DFT results

Crystal  Space group  Functional  Formation energy [eV per atom]  measured
KNiSnO4  C2/m  r2SCAN  -1.58  -
cubic Cd3Co3Fe2O12 (cadmium cobalt iron oxide)  Ia-3d, no. 230  r²SCAN+U  -1.12  -
rhombohedral Sn2Ba3O4Te3  R3m, no. 160  r²SCAN+rVV10  -1.94  -
monoclinic GdKGeS4  P2_1, no. 4  PBE  -1.27  -
orthorhombic Rb2Pd3Se4 (rubidium palladium selenide)  Fmmm, no. 69  HSEsol  -0.89  -
hexagonal intermetallic LaZn5  P6/mmm, no. 191  r2SCAN  -0.35  formation enthalpy -188.4 kJ/mol (powder, 298 K, solution calorimetry in liquid tin)
monoclinic copper chromate  C2/c, no. 15  r²SCAN+U  -1.32  -
tetragonal OsPt4InSi (osmium platinum indium silicide)  P4/mmm, no. 123  r2SCAN  -0.25  -
U2Ru5PdC2  P4/mmm  r²SCAN+rVV10  -0.13  -
SrAlSiH  P-3m1  r²SCANh  -0.52  -
cubic intermetallic LiNi2In  Fm-3m, no. 225  r2SCAN  -0.11  -
Heusler SnHgBa2  -  r²SCAN+rVV10  -0.77  -